compound & symmetry & system & method & remark & result & measured \\
\hline
Y$_{6}$Cu$_{23}$ & Fm$\bar{3}$m & - & r²SCAN & - & D$_{calc}$ 7.55 g/cm^3; energy above the convex hull of competing phases 25 meV atom⁻¹; cohesive energy (E$_{coh}$) 4.12 eV/atom; D(E$_{F}$) 0.56 per eV per atom & - \\
K2TaNiAs2 & P-4m2 & - & r²SCAN+rVV10 & - & exfoliation energy per unit area 21.5 meV/Å² & - \\
Cu$_{2}$V$_{2}$O$_{7}$ & Cmcm & - & r²SCAN+U+rVV10 & - & D$_{calc}$ 4.00 g/cm^3; energy above the convex hull of competing phases 54 meV atom⁻¹ & Cu2V2O7 (β (ziesite), C2/c): density 3.869 g/cm³ (calculated from X-ray cell) \\
Hf$_{2}$Pt$_{2}$SnGe & Pmn2$_{1}$ & (001) face & r²SCAN+rVV10 & perhaps lowered by a distortion & surface energy γ 1.76 J/m^2 & - \\
Zn$_{4}$In$_{3}$Al$_{3}$Sb$_{2}$N$_{12}$ & P1 & - & r²SCAN+rVV10 & - & shear modulus 77 GPa; Young's modulus 201 GPa & - \\
RbTiTaO5 & Pnma & Al on Ti's site & r²SCAN, against HSE06's band edges & - & donor level below the CBM 3.92 eV; ionisation energy of the defect's deepest level with respect to the closer band edge 2.51 eV & - \\
BaCaSiO$_{4}$ & P3m1 & - & r²SCAN & - & average volume per atom 14.6 Å^3/atom & BaCaSiO4 (P63mc): volume 13.17 Å³/atom (diffraction) \\
Mg38GeO40 & I4/m & - & HSE & - & D$_{calc}$ 3.66 g/cm^3; energy above the convex hull of competing phases 17 meV atom⁻¹ & - \\
2H-LaBr$_{2}$ & P6$_{3}$/mmc & - & r²SCAN+D4 & - & average volume per atom 34.5 Å^3/atom & volume 33.71 Å³/atom (diffraction) \\
SrZn$_{3}$S$_{4}$ & I$\bar{4}$2m & - & r²SCAN+rVV10 & - & shear modulus 19 GPa; Young's modulus 51.1 GPa & - \\
4H-Au & P63/mmc & - & r²SCAN & - & shear modulus 18 GPa; Young's modulus 52 GPa & Au (Fm-3m): shear modulus 27.5 GPa; Au (fcc, Fm-3m): Young's modulus 80 GPa (293 K) \\
Sr$_{5}$Ta$_{6}$O$_{20}$ & Cm & - & r²SCAN+rVV10 & - & average volume per atom 13.8 Å^3/atom & - \\
Hf$_{2}$SiAs$_{3}$ & P$\bar{4}$m2 & - & r²SCAN+rVV10 & - & average volume per atom 17.9 Å^3/atom & - \\
Be$_{9}$Sc$_{2}$N$_{8}$ & P6$_{3}$/mmc & - & HSE & - & theoretical band-gap energy 2.42 eV & - \\
Si$_{15}$O$_{8}$N$_{14}$ & Cc & - & r²SCAN & - & average volume per atom 11.9 Å^3/atom & - \\
AlTa$_{2}$N$_{3}$ & P6$_{3}$/mmc & neutral N vacancy, N-rich growth conditions & r²SCAN & - & E$_{form}$ 4.83 eV & - \\
Tl2Se3 & R-3m & - & r²SCAN+rVV10 & - & magnetization M 0.00 μB per atom & - \\
In2(CN2)3 & P-31c & - & r²SCAN & - & magnetization M 0.00 μB per atom & - \\
Zn$_{2}$Ni$_{11}$O$_{13}$ & Immm & - & HSE & - & theoretical band-gap energy 4.15 eV & - \\
ZnGaGeN$_{3}$ & Cc & - & HSE & - & theoretical smallest direct gap 3.24 eV; theoretical band gap with SOC 3.24 eV & ZnGaGeN3 (alloy, P63mc): band gap 3.03 eV (diffuse reflectance) \\
BaBiInWO$_{6}$ & P2$_{1}$/m & - & DD-r²SCANH with spin-orbit coupling & - & DD-r²SCANH direct–fundamental gap difference E$_{g}$,dir − E$_{g}$ 0.25 eV & - \\
RuIr$_{2}$Ge$_{7}$ & I4/mmm & (111) face & r²SCAN & - & electron work function 4.49 eV & - \\
Sc$_{7}$ZrV$_{7}$O$_{29}$(CO$_{3}$) & Cm & - & HSE & - & theoretical band-gap energy 4.17 eV & - \\
Nd$_{2}$O$_{2}$Te & I4/mmm & - & r²SCAN & - & K$_{0}$ 78 GPa & - \\